DFT results

CaIrO3 (space group Cmcm) by DFT (PBEsol) → a-axis lattice constant 3.174 Å, unit cell dimension b 9.682 Å, c 7.258 Å, density 8.347 g cm⁻³, mean nearest-neighbor separation 2.063 Å, min. O–1NN distance 1.966 Å; vs lab value: a = 3.147, b = 9.863, c = 7.299 Å (post-perovskite, Cmcm setting, quoted from earlier work, on the paper's own axes)